Simulation summary

crystal  symmetry  expt.  theory  bulk modulus B0 [GPa]
rock-salt ScN  Fm-3m  bulk modulus = 221 GPa (powder, synchrotron XRD in a diamond anvil cell to 53.9 GPa)  PBE  200